Simulation summary

Task: estimate the r²SCAN+rVV10 result for Gd5Pb3 intermetallic in P63/mcm.
Answer: calculated E_gap 0.0 eV

Task: estimate the r2SCAN result for SmBi3O6 (samarium bismuth oxide) in Ia-3.
Answer: ΔH_f -1.8 eV/atom

Q: What does r2SCAN give for a neutral zirconium-site vacancy in S4Te2Zr3 in P3m1 (Zr-rich)?
A: The defect formation energy is 5.0 eV.

Task: estimate the r²SCAN+rVV10 result for Sc3Ga5 intermetallic in Pnma.
Answer: magnetic moment per atom 0.0 Bohr magnetons per atom

Task: estimate the r²SCAN+rVV10 result for CClY in C2/m.
Answer: average volume per atom 20 A^3/atom

In experiments on Mg3BN3 (P63/mmc), the volume is 12.46 Å³/atom (diffraction).
Q: What does HSE06 give for low-pressure magnesium boron nitride?
A: The average volume per atom is 12 A^3/atom.

Q: What does r2SCAN give for ZrNiAl-type AlGdPd?
A: The average volume per atom is 20 A^3/atom.

Q: What does PBEsol give for Sc5Pb3 in P63/mcm?
A: The G is 49 GPa and the elastic modulus (E) is 121 GPa.

Task: estimate the r2SCAN result for TaPd6Cu5 intermetallic in Cmmm.
Answer: crystal density 11.47 g cm⁻³, decomposition energy ΔE_d (compound minus competing phases) 4 meV atom⁻¹, atomisation energy per atom 4.58 eV/atom and total density of states (TDOS) at E_F 0.29 per eV per atom

Task: estimate the r2SCAN result for a neutral nitrogen-site vacancy in CeMoN2 (cerium molybdenum nitride) in Pnma (N-rich).
Answer: defect formation energy 2.7 eV

Task: estimate the rev-vdW-DF2 result for MoSeTe in P63mc.
Answer: average volume per atom 23 A^3/atom

Task: estimate the r2SCAN result for NaBaYWO6 in F-43m.
Answer: ΔH_f -2.9 eV/atom

Q: What does r2SCAN give for Rh2Ge (rhodium germanide) in Fm-3m?
A: The magnetic moment per atom is 0.0 Bohr magnetons per atom.

Task: estimate the r2SCAN result for the (2 1 0) facet of V6AuAl intermetallic in Pm-3.
Answer: oxygen adsorption energy calculated with the r²SCAN functional -2.988 eV

Q: What does r²SCAN+U+rVV10 give for the (111) surface of Ca6MoO8 in Fm-3m?
A: The surface energy σ is 1.4 J/m2.

Task: estimate the RPA on RPBE's orbitals, for r²SCAN+rVV10's lowest face result for LiN2 (lithium nitride) in P63/mmc.
Answer: γ_RPA 0.46 J/m2